First-principles data

With r2SCAN meta-GGA, we obtain for cadmium iodide (CdI) (space group C2/m, no. 12) an electronic permittivity by r2SCAN of 5.82.
With r2SCAN meta-GGA, we obtain for NaMoO2(PO4) (space group Fddd) an electronic permittivity by r2SCAN of 2.84.
Calculations on Br1 O4 W1 Y1 (space group C2/m, no. 12) with r2SCAN meta-GGA yield an electronic permittivity by r2SCAN of 3.58.
With r2SCAN meta-GGA, we obtain for aluminium orthovanadate (space group P-1, no. 2) an electronic permittivity by r2SCAN of 3.61.
Calculations on C11H9O10 (space group P-3) with r2SCAN meta-GGA yield an electronic permittivity by r2SCAN of 2.03.
With r2SCAN meta-GGA, we obtain for calcium orthosilicate (space group P2_1/c, no. 14) an electronic permittivity by r2SCAN of 3.09.
Calculations on Ba1 C2 O6 Zn1 (space group R-3, no. 148) with r2SCAN meta-GGA yield an electronic permittivity by r2SCAN of 2.90.
Calculations on Ca1 F1 I1 (space group P4/nmm, no. 129) with r2SCAN meta-GGA yield an electronic permittivity by r2SCAN of 3.40.
Calculations on SrCu2O2 (space group I41/amd) with r2SCAN meta-GGA yield an electronic permittivity by r2SCAN of 5.56.
Calculations on N1 O1 Pa1 (space group P4/nmm, no. 129) with r2SCAN meta-GGA yield an electronic permittivity by r2SCAN of 8.06.
With r2SCAN meta-GGA, we obtain for lead metatantalate (space group C2/c, no. 15) an electronic permittivity by r2SCAN of 5.30.
With r2SCAN meta-GGA, we obtain for lithium magnesium gallium oxide (Li7Mg2Ga7O16) (space group P2/m, no. 10) an electronic permittivity by r2SCAN of 3.44.
With r2SCAN meta-GGA, we obtain for I2 O8 Rb1 V1 (space group P-1, no. 2) an electronic permittivity by r2SCAN of 3.51.
With r2SCAN meta-GGA, we obtain for ceria (CeO2) (space group Fm-3m) an electronic permittivity by r2SCAN of 6.90. Experimentally, CeO2 (Fm-3m) has an electronic permittivity of 5.31 (single crystal, transmissivity and reflectivity).
Calculations on RbVO2(OH)2 (space group Fdd2) with r2SCAN meta-GGA yield an electronic permittivity by r2SCAN of 2.54.
With r2SCAN meta-GGA, we obtain for Ag5 Ga5 S4 Te6 (space group C222, no. 21) an electronic permittivity by r2SCAN of 8.69.